TaF5 (C2/m): theory against experiment

Volume
- calculated, r²SCAN+rVV10: 13.23 Å³/atom
- lab: 14.23 Å³/atom (diffraction)

Formation energy
- calculated, r²SCAN+rVV10: -3.488 eV/atom
- lab: -1905 kJ/mol, or -3.2907 eV/atom (formation enthalpy, 298 K)
- lab: -1903 kJ/mol, or -3.288 eV per atom (formation enthalpy, at 298 K)
- lab: -1904 kJ/mol, or -3.289 eV/atom (formation enthalpy, 298 K, fluorine bomb calorimetry)
- lab: -1902 kJ/mol, or -3.285 eV/atom (formation enthalpy, 298 K)

Density
- calculated, r²SCAN+rVV10: 5.77 g/cm³
- lab: 5 g/cm³ (monoclinic, 298 K)
- lab: 4.981 g/cm³